DFT results

PBE0@PBE predicts that Sn2S3Se in P3m1 has a computed band gap of 2.2 eV.
PW91 predicts that Sn₃HfS₈ in R3̄m, rhombohedral has a computed band gap of 0.7 eV.
DFT (PBE) predicts that Ni₄Co₂FeMn in Pmm2, orthorhombic (-0.5% biaxial strain in the (010) plane) has a computed band gap of 0.0 eV.
GLLB-SC predicts that TiHfPb₂S₆ in Pmm2, orthorhombic has a computed band gap of 1.5 eV.
HSE06@PBE predicts that GaAlB2N4 in Cm has a computed band gap of 5.5 eV.
PBE0@PBE predicts that stishovite (SiO₂) in P4₂/mnm, tetragonal has a computed band gap of 7.9 eV. Experimentally, SiO2 (P42/mnm) has an optical gap of 8.75 eV (single crystal, 290 K, optical absorption threshold).
DFT (PBEsol) gives a sheet of CrPS4 a computed band gap of 0.6 eV.
DFT (PBEsol) gives CuTaS3 in Pnma (+0.5% biaxial strain in the (001) plane) a computed band gap of 0.4 eV. In the lab, CuTaS3 (Pnma) shows an optical gap of 1.0 eV (roughly, at an unstated temperature, by diffuse reflectance, on a powder).
HSE06@PBE gives WN2 in Fd-3m (+3% uniaxial strain along [001]) a computed band gap of 1.5 eV.
DFT (PBE) gives chalcopyrite InAgS₂ in I4̄2d, tetragonal a computed band gap of 0.3 eV. Experiment gives InAgS2 (I-42d) a band gap of 1.87 eV (chalcopyrite, 300 K).
DFT (PBEsol) gives SnTiSr₂O₆ in I4/m, tetragonal a computed band gap of 3.0 eV.
r2SCAN meta-GGA predicts that CdAgC₁₂ in P6/mmm, hexagonal has a computed band gap of 0.0 eV.
PBE0@PBE predicts that AlBiO₃ in R3m, rhombohedral (-1.5% biaxial strain in the (0001) plane) has a computed band gap of 4.7 eV.
DFT-LDA gives AlScYN₃ in Cm, monoclinic (+2% uniaxial strain along [010]) a computed band gap of 0.3 eV.
DFT (PBEsol) predicts that Co₄ZrSrGe₄ in C2/m, monoclinic (+2.25% biaxial strain in the (010) plane, other dimensions held) has a computed band gap of 0.0 eV.
HSE06@PBE gives Au₃CsSe₂ in P3̄m1, trigonal (-2.25% biaxial strain in the (10-10) plane) (remark: doubtful: the k-points may have missed a band edge, or a crossing of bands) a computed band gap of 2.0 eV.
r²SCAN+rVV10 predicts that Pb₄SSeTe₂ in Pm, monoclinic has a computed band gap of 0.8 eV.
HSE06@PBE predicts that GaPN₂O in Cm, monoclinic has a computed band gap of 5.6 eV.
TPSS gives Ge2Sb2Se2Te3 in Cm a computed band gap of 0.0 eV.
HSE06@PBE gives AgH₄GaO₄ in P2/m, monoclinic a computed band gap of 2.7 eV.
DFT (PBE) gives hexagonal CdTe in P6₃mc, hexagonal a computed band gap of 0.7 eV. Experiment gives CdTe (P63mc) a band gap of 1.47 eV (film, UV-Vis absorption).
PBE0@PBE gives MgCd₂SeTe₂ in P3m1, trigonal (+2% biaxial strain in the (0001) plane) a computed band gap of 1.9 eV.
r2SCAN meta-GGA predicts that AlInPAs in R3m, rhombohedral (-0.5% biaxial strain in the (0001) plane) has a computed band gap of 1.2 eV.
DFT (PBE) gives In2B2N3P in Cm a computed band gap of 0.0 eV.